Computed values

crystal	space group	case	theory	remark	result	experiment
trigonal Mg2Si3B4F28	P3, no. 143	-	r2SCAN	-	average volume per atom 14.0 Å3/atom	-
orthorhombic Cr2O5	Pmmn, no. 59	double counting: following, bands: r2scan, kelvin: 300	r²SCAN+DMFT at 300 K, paramagnetic	-	maximum persistent local moment μ_loc (one Cartesian component, paramagnetic DMFT) 0.04 Bohr magnetons; largest single-axis instantaneous local moment from dynamical mean-field theory 1.69 Bohr magnetons	-
chalcopyrite CdSiAs2	I-42d	-	HSE06	-	computed direct gap E_g^dir 1.44 eV; computed band gap with SOC 1.39 eV	band gap 1.55 eV (chalcopyrite, 298 K, direct)
trigonal BiSnHgSr2Li	P3m1, no. 156	-	r2SCAN	-	crystal density 6.54 g/cm3; ΔE vs. competing phases 12 meV atom⁻¹; crystal binding energy relative to isolated atoms 2.68 eV per atom; DOS(E_F) 0.01 per eV per atom	-
orthorhombic V2AgO5	Pnma, no. 62	-	r²SCAN+U	the magnetic order is undecided	site magnetic moment (max.) 0.70 Bohr magnetons; spontaneous magnetization 0.11 T; energy gain of the FM state over the most stable alternative spin configuration 0.0 meV per magnetic atom	-
orthorhombic BiMg3LiTe2	Pmn2_1, no. 31	-	r²SCAN+rVV10	-	average volume per atom 30.2 Å3/atom	-
Ba12Fe14O33	I-4	-	r²SCAN+U	-	magnetic moment per atom 0.17 μB/atom	-
orthorhombic Au3YS3	Pbcm, no. 57	-	r²SCAN+rVV10	-	heat of formation -0.86 eV per atom	-
monoclinic MoIn2O5	Cc, no. 9	-	r2SCAN	-	crystal density 6.82 g/cm3; ΔE vs. competing phases 101 meV atom⁻¹; crystal binding energy relative to isolated atoms 4.93 eV per atom	-
monoclinic Fe2O3	C2/m, no. 12	-	HSE06	-	average volume per atom 10.8 Å3/atom	Fe2O3 (R-3c): volume 10.04 Å³/atom (diffraction)
monoclinic Ni3CoScAs4	P2_1/m, no. 11	-	r²SCAN+rVV10	-	heat of formation -0.46 eV per atom	-
monoclinic Fe3Mg8Cu9Sb4O27	Cm, no. 8	-	r²SCAN+U	-	shear modulus 51 GPa; E-modulus 135 GPa	-
triclinic Re3Tl2Cl18 (1-10)	P1, no. 1	-	r²SCAN+rVV10	may be polar	E_surf 0.16 J m⁻²	-
tetragonal NbRuBa2O6	I4_1/amd, no. 141	-	r2SCAN	-	heat of formation -2.67 eV per atom	-
monoclinic FeAgF5	C2/m, no. 12	-	HSE06	-	magnetic moment per atom 0.00 μB/atom	-
tetragonal GeSeS	P-4, no. 81	-	r²SCAN+rVV10	-	bulk elastic modulus 25 GPa	-